Calculated properties

We ran PBE on Nb₂O₇Pb₂ pyrochlore ((001) in-plane biaxial strain of -2.4%) and found that its mean in-plane normal stress in the tension-positive convention is -6.380 GPa.
When rutile (O₂Ti) ((001) in-plane biaxial strain of +1.5%) is calculated with PBE0, the calculated energy band gap is 4.04 eV. Experimentally, unstrained O2Ti (rutile, P42/mnm) has a band gap of 3.0 eV (bulk).
When C₂SiTi in #156 ((0001) in-plane biaxial strain of -1.2%) is calculated with HSE06, the calculated smallest valence-to-conduction band gap at the same k-point is 1.646 eV.
We ran MACE-MPA-0 (machine-learned potential) on C₄NbW₃ in #44 ((100) in-plane biaxial strain of +1.5%) and found that its average volume per atom is 10.8 Å^3/atom.
We ran GW (G0W0 from PBE) on rhombohedral Al₄C₃ (uniaxial [0001] strain of +3%) and found that its calculated energy band gap is 1.99 eV. In the lab, unstrained Al4C3 (R-3m) shows a band gap of 2.3 eV (single crystal, optical absorption).
We ran PET-MAD-S 1.6 (machine-learned potential) on Be₅Sc in #191 ((0001) in-plane biaxial strain of -1%) and found that its average volume per atom is 10.2 Å^3/atom.
When InAlN2 in R-3m (-0.5% biaxial strain in the (0001) plane) is calculated with HSE06@PBE, the calculated smallest valence-to-conduction band gap at the same k-point is 3.560 eV. When Al0.5In0.5N (alloy, wurtzite, P63mc) is measured, the optical gap is 2.56 eV (film, sputtered on sapphire, degenerate n-type 10^20-10^21 cm-3, Burstein-Moss shifted).
We ran rev-vdW-DF2 on ZnSn2GeO4 in Cm and found that its minimum distance from Sn to its nearest neighbors is 2.108 Å and its longest center-to-vertex distance in the Sn coordination polyhedron is 2.376 Å.